Calculated properties

Sn2ZnS2Se in P3m1, no. 156 was studied in PET-OMAD-S (machine-learned potential), where its heat of formation equals -0.40 eV/atom. ordered In0.8Al0.2P in R3m, no. 160 was studied in GFN1-xTB (tight binding), where its volume per atom equals 25.4 Å3/atom. ordered NiGe0.5Si0.5 in P2_1/m, no. 11 ((100) in-plane biaxial strain of -0.8%) was studied in PBEsol, where its unit-cell edge length a equals 5.228 Å, its unit cell dimension b equals 3.386 Å, its lattice constant c equals 5.595 Å, its density equals 7.315 g/cc, its average nearest-neighbor distance equals 2.288 Å and its d_min(Ge–first shell) equals 2.323 Å. SnSb7 in R3m, no. 160 was studied in LDA, where its volume per atom equals 29.2 Å3/atom. WGeSi in Cmcm, no. 63 was studied in LDA, where its heat of formation equals -0.21 eV/atom. Mg3SbBi in P3m1, no. 156 ((0001) in-plane biaxial strain of +1.6%, no out-of-plane cell relaxation) was studied in MACE-MPA-0 (machine-learned potential), where its strain energy per atom equals 3.744 meV/atom and its half-trace of the in-plane stress tensor (compression negative) equals 1.302 GPa. Li6Hf2O7 in C2/c, no. 15 (-2.4% axial strain in the [100] direction) was studied in PBE, where its electron effective mass equals 0.76 mₑ. sulfur hexachloride in Im-3m, no. 229 was studied in rev-vdW-DF2, where its calculated E_g equals 0.00 eV. Within r2SCAN, La4Mn3O10 in I4/mmm is found to have a largest local spin magnetic moment μ_spin of 4.080 Bohr magnetons. TaVO5 in P2/m was studied in r2SCAN, where its calculated E_g equals 0.78 eV. Within PBE, NbSiC2 in P6_3mc, no. 186 (remark: without LO-TO splitting) is found to have an ω_max(Γ) of 688 cm⁻¹. Within HSE06@PBE, HfZrGe2O8 in C2/m, no. 12 (+0.5% axial strain in the [010] direction) is found to have a calculated E_g of 3.12 eV. Within PBE+D3, In4N3P in P3m1, no. 156 is found to have a N(E) within ~0.2 eV of E_F of 0.098 states/eV per atom. anti-CdI2-type silver oxide ((0001) in-plane biaxial strain of +3%) was studied in PET-MAD-S 1.6 (machine-learned potential), where its strain energy per atom equals 6.136 meV/atom and its half-trace of the in-plane stress tensor (compression negative) equals 2.170 GPa. BaPCl in I4mm, no. 107 (in the CaPCl lattice) was studied in optB88-vdW, where its ⟨v_F⟩ equals 2.428 10⁵ m/s. Ba2ZrTiO6 in P4/mmm, no. 123 was studied in optB88-vdW, where its direction-averaged hole mass m_h (harmonic mean) equals 1.242 mₑ. VSn2NbSe8 in P2/m, no. 10 (in the VSn2NbS8 lattice) was studied in LDA, where its total magnetic moment per atom equals 0.09 Bohr magnetons per atom. When InGaS3 (P61) is measured, the band gap is 2.73 eV (imaging spectroscopic ellipsometry). InGaS3 in Cm was studied in GW (G₀W₀@PBE), where its calculated E_g equals 1.90 eV. K2SbNbO6 in Pm, no. 6 was studied in r2SCAN, where its calculated E_g (direct) equals 2.259 eV. As measured, GaInO3 (β-Ga2O3 type, C2/m) has a band gap of 3.3 eV (approximate). Within r2SCANh, GaInO3 in R3, no. 146 is found to have a calculated E_g (direct) of 3.248 eV. Within r2SCAN, Ta2Al3C4 in P63/mmc (+2% biaxial strain in the (11-20) plane, other dimensions held) (remark: doubtful) is found to have a strain energy per atom of 13.88 meV/atom. Within vdW-DF-cx, RuCo in R-3m, no. 166 (remark: not the ground state) is found to have a N(E) within ~0.2 eV of E_F of 1.386 states/eV per atom, a ⟨v_F⟩ of 4.058 10⁵ m/s, a DOS spin polarization near E_F of 7.94 % and a largest local spin magnetic moment μ_spin of 0.408 Bohr magnetons. Within PET-OMAD-S (machine-learned potential), SnSi2O6 in C2, no. 5 ((001) in-plane biaxial strain of +0.75%) is found to have a volume per atom of 14.3 Å3/atom. Within PBEsol+D3, AlBN2 in P-4m2, no. 115 ((100) in-plane biaxial strain of +2%) is found to have an electron effective mass of 0.41 mₑ. Within EAM (force field), Au5Ag in P2/m, no. 10 ((001) in-plane biaxial strain of -1.2%) is found to have a strain energy per atom of 3.207 meV/atom and a half-trace of the in-plane stress tensor (compression negative) of -2.620 GPa. Li2FeVF7 in Imm2 was studied in PBE+U, where its volume per atom equals 13.0 Å3/atom. Within rSCAN, Ga2Al3As5 in R3m is found to have an electron effective mass of 0.33 mₑ. Li5PS4Cl2 in Amm2, no. 38 ((001) in-plane biaxial strain of +1%) was studied in PBE (remark: doubtful), where its direction-averaged hole mass m_h (harmonic mean) equals 1.491 mₑ. Within GFN1-xTB (tight binding), Ga4SbAs2P in P-42m, no. 111 is found to have a bulk modulus B of 60 GPa. Within GFN1-xTB (tight binding), 3C-silicon carbide in F-43m, no. 216 ((001) in-plane biaxial strain of +4.5%, no out-of-plane cell relaxation) is found to have a strain energy per atom of 61.39 meV/atom and a half-trace of the in-plane stress tensor (compression negative) of 17.74 GPa. NbZr2GeO8 in P-4m2, no. 115 was studied in MACE-MPA-0 (machine-learned potential) (remark: without LO-TO splitting), where its ω_max(Γ) equals 658 cm⁻¹. TiGe3O8 in C2/m, no. 12 was studied in PBE (remark: without LO-TO splitting), where its ω_max(Γ) equals 776 cm⁻¹.